Calculated properties

We ran MACE-MPA-0 (machine-learned potential) on ordered Ge0.5Si2.5C (Amm2, orthorhombic) (at 1.5 GPa) (remark: doubtful: it relaxed to a cell whose proportions differ from the given one's by over 8%) and found that its lowest ω_opt(Γ) (< 0 if imaginary) is 109.7 cm^-1. We ran PBEsol+D3(BJ) on β-TeO3 (under biaxial strain of -4.5% in the (11-20) plane) (remark: without LO-TO splitting) and found that its highest-frequency Γ mode without LO–TO splitting is 858 cm^-1. We ran r2SCAN+SOC on HfNb2N (P4/nmm, tetragonal) (remark: doubtful: the average over energy may be far from the value at the Fermi level itself, and can even change the other way) and found that its D(E) averaged from about 0.2 eV below to about 0.2 eV above EF is 0.748 states/eV per atom. When HfTiCSb (P-6m2, hexagonal) is calculated with r2SCAN-L, the D(E) averaged from about 0.2 eV below to about 0.2 eV above EF is 0.574 states/eV per atom. We ran HSE12s on Co6ZnGaSn4 (P6/mmm, hexagonal) and found that its net magnetic moment μ is 0.98 Bohr magnetons per atom. When LiBeN (P21/c, monoclinic) is calculated with DFT-r2SCAN, the calculated VBM–CBM gap is 3.24 eV. We ran MACE-MPA-0 (machine-learned potential) on Nb2CSb MAX phase (P63/mmc) and found that its formation energy is -0.46 eV/atom. As measured, BiPO4 (P21/c) at ambient pressure has a highest zone-centre phonon of 1076 cm⁻¹ (FTIR of powder). We ran DFT-PBEsol on BiPO4 (Cmcm) (at 4 GPa) (remark: without LO-TO splitting) and found that its highest-frequency Γ mode without LO–TO splitting is 1050 cm^-1. When IF (Cmcm, orthorhombic) is calculated with rVV10 (remark: doubtful: it relaxed to a cell whose proportions differ from the given one's by over 8%), the lowest ω_opt(Γ) (< 0 if imaginary) is 10.55 cm^-1. We ran GW (G0W0@r2SCAN) on La3Tl3S3Te2Se (Cm, monoclinic) and found that its calculated VBM–CBM gap is 2.73 eV. When SnHf2SiO8 (Immm, orthorhombic) is calculated with SevenNet-l3i5 (machine-learned potential), the G_VRH is 97.98 GPa, the isotropic Young's modulus in the Voigt–Reuss–Hill (VRH) scheme is 253.4 GPa, the Voigt-Reuss-Hill Poisson ratio ν_VRH is 0.293, the longitudinal sound velocity vl (polycrystalline) is 6.627 km s⁻¹, the transverse elastic wave velocity in the polycrystal is 3.584 km s⁻¹ and the Debye temperature ΘD from the average sound velocity is 528.2 K. We ran rVV10 on WSTe (P3m1, trigonal) (remark: without LO-TO splitting) and found that its highest-frequency Γ mode without LO–TO splitting is 343 cm^-1. When Sc3In2AlN6 (P2/m, monoclinic) is calculated with DFT-PBEsol, the incompressibility is 203 GPa. When GaInB3As5 (Cm, monoclinic) is calculated with DFT-HSE06, the formation energy is -0.02 eV/atom. We ran HISS on BaGe2 (P-3m1, trigonal) (same cell size and shape as BaSi2) and found that its D(E) averaged from about 0.2 eV below to about 0.2 eV above EF is 0.082 states/eV per atom. When SnPtS2Se2 (C2/m, monoclinic) is calculated with HSE06+D3(BJ) (remark: without LO-TO splitting), the highest-frequency Γ mode without LO–TO splitting is 342 cm^-1. We ran MACE-MPA-0 (machine-learned potential) on TiMo2Mn (F-43m) and found that its atomic volume is 14.7 Å³/atom. When CdSn4S5 (I4, tetragonal) is calculated with DFT-PBEsol, the lowest ω_opt(Γ) (< 0 if imaginary) is 11.27 cm^-1. When Ta2Al3Sn (Fmmm, orthorhombic) is calculated with OFR2, the D(E) averaged from about 0.2 eV below to about 0.2 eV above EF is 0.314 states/eV per atom. When Si (Ia-3, cubic) (uniaxial strain ε = +1.5% along [001]) is calculated with modified Tersoff (force field), the energy difference ΔE with respect to the unstrained lattice is 0.548 meV/atom and the axial stress under uniaxial loading (tensile positive) is 0.655 GPa. We ran DFT-HSE06 on BaSrCa2P2O (I4mm, tetragonal) (uniaxial strain ε = +1% along [001]) and found that its calculated direct band gap is 1.505 eV, its energy difference ΔE with respect to the unstrained lattice is 0.614 meV/atom and its axial stress under uniaxial loading (tensile positive) is 0.783 GPa. We ran DFT-PBEsol on BaCuSn (P-6m2) and found that its incompressibility is 45 GPa. When MgSc2HfO6 (R3) is calculated with MACE-MPA-0 (machine-learned potential), the incompressibility is 154 GPa. We ran DFT-r2SCAN on Hg3ZnS2Te2 (Pmm2, orthorhombic) (biaxially strained by +2.4% in the (001) plane, cell otherwise fixed) (remark: without LO-TO splitting) and found that its highest-frequency Γ mode without LO–TO splitting is 235 cm^-1.